DFT results

Experimentally, unstrained AlN (P63mc) has a volume of 10.43 Å³/atom (diffraction). PBEsol predicts that AlN [F-43m] (+1.6% biaxial strain in the (001) plane) has an atomic volume of 10.6 Å³/atom.

PET-OMat-S (machine-learned potential) gives AuAg2In3 [Amm2, no. 38] an atomic volume of 21.4 Å³/atom.

Measurements on PbF2 (Fm-3m) find a volume of 18.02 Å³/atom (diffraction). r2SCAN gives cubic PbF2 an atomic volume of 17.3 Å³/atom.

SevenNet-0+D3(BJ) (machine-learned potential) predicts that BeZn3Te4 [R3m, no. 160] has an atomic volume of 26.5 Å³/atom.

r2SCAN predicts that TiV2NbO8 [Cmmm, no. 65] ((100)-plane biaxial strain: +1.2%) has an atomic volume of 10.7 Å³/atom.

MACE-MPA-0 (machine-learned potential) gives SiGe [Iba2, no. 45] ((001)-plane biaxial strain: +2.4%) an atomic volume of 20.5 Å³/atom.

Experimentally, S (Fddd) has a volume of 25.52 Å³/atom (diffraction). PBE gives S [P3121, no. 152] (remark: doubtful) an atomic volume of 34.0 Å³/atom.

LDA gives In3PAs2 [P3m1, no. 156] an atomic volume of 26.7 Å³/atom.

As measured, unstrained ZnTe (F-43m) has a volume of 28.22 Å³/atom (diffraction). PBE gives cubic ZnTe (under uniaxial strain of -0.8% in the [001] direction) an atomic volume of 29.4 Å³/atom.

PET-MAD-S 1.6+D3(BJ) (machine-learned potential) gives Ga4TeSe3 [P2/m] (+3% biaxial strain in the (001) plane) an atomic volume of 27.0 Å³/atom.

PET-OMat-S (machine-learned potential) gives Al3AsSb2 [Imm2, no. 44] an atomic volume of 27.8 Å³/atom.

In the lab, unstrained BiTaO4 (Pnna) shows a volume of 13.72 Å³/atom (diffraction). PBE gives BiTaO4 [Cmc21] (-0.75% uniaxial strain along [100]) an atomic volume of 14.5 Å³/atom.